Computed values

## copper tin sulfide Cu2SnS3 (space group Cc), (010)-oriented surface, 5.8 Å film
DFT-PBE results
electron affinity: 4.81 eV

## aluminum antimonide AlSb, (110)-oriented surface, 13.1 Å film
DFT-PBEsol results
electron affinity: 4.29 eV
expt.: electron affinity = 3.6 eV ((110) face, photoelectric threshold minus the band gap)

## chalcopyrite AgGaS2 (space group I-42d), (110) surface, 6.1 Å film
HSE06@PBE results
ionization potential (IP): 6.81 eV

## manganese bismuth selenide MnBi2Se4 (space group P-1), substitutional Pb impurity at the Bi site (Pb_Bi) (7-fold site), 1 in 8
MACE-MPA-0 (machine-learned potential) results
remark: not the ground state
substitution energy: -0.40 eV